First-principles data

LiSrAlF6 (LiSAF) in F-43m
functional: r2SCAN0
formation energy: -3.94 eV atom⁻¹

ZnAl2Se4 in I-4
functional: DFT (r2SCAN)
high-frequency dielectric constant ε_∞ (r2SCAN): 5.72

Hg2GeSe4 in I-4
functional: HSEsol
theoretical band gap: 1.21 eV
observed: optical gap 1.17 eV (at an unstated temperature, by diffuse reflectance)

delta-aluminum hydroxide
functional: G₀W₀@r2SCAN
theoretical smallest direct gap from G0W0 with spin-orbit coupling: 9.69 eV
theoretical energy of the minimum direct gap above E_g in G₀W₀ with SO coupling: 0.03 eV

Ca3Si8P8Cl6 in P312
functional: r2SCAN+rVV10
crystallographic density D_x: 2.20 g/cm³
E_compound − E_competing phases: 26 meV per atom
cohesive energy E_c: 4.35 eV atom⁻¹

LiZnAl3P4 in P-42m
functional: r2SCANh
theoretical E_g^dir: 2.17 eV
crystallographic density D_x: 2.73 g/cm³
E_compound − E_competing phases: 51 meV per atom

K2AgTeI in R-3m
functional: r2SCAN+rVV10
mean atomic volume: 35.7 Å³ per atom

CrSI in Pmmn
functional: r2SCAN+rVV10
crystallographic density D_x: 4.56 g/cm³
E_compound − E_competing phases: 11 meV per atom
cohesive energy E_c: 3.62 eV atom⁻¹

GdMg3 in Pm-3m
functional: DFT (r2SCAN)
net magnetization: 0.00 μ_B/atom

Li2PtSe2 in C2/m
functional: r2SCAN+rVV10
net magnetization: 0.00 μ_B/atom

ordered Hf0.5Zr0.5B4 in Amm2
functional: DFT (r2SCAN)
shear modulus G: 242 GPa
Young's modulus: 546 GPa

KLaAl4Si4 in P-3m1
functional: DFT (r2SCAN)
mean atomic volume: 23.1 Å³ per atom

NiTa2O6 (nickel tantalate) in P21/c
functional: r2SCAN+U
remark: the magnetic order is undecided
net magnetization: 0.22 μ_B/atom

BaIrF6 in R-3
functional: DFT (r2SCAN)
mean atomic volume: 14.3 Å³ per atom
observed: volume 14.38 Å³/atom (293 K, diffraction)

TiVMn2Ga in I4mm
functional: DFT (r2SCAN)
mean atomic volume: 14.5 Å³ per atom

HgAl2Se4 in Fd-3m
functional: r2SCAN+rVV10
mean atomic volume: 22.8 Å³ per atom
observed: HgAl2Se4 (I-4): volume 24.99 Å³/atom (diffraction)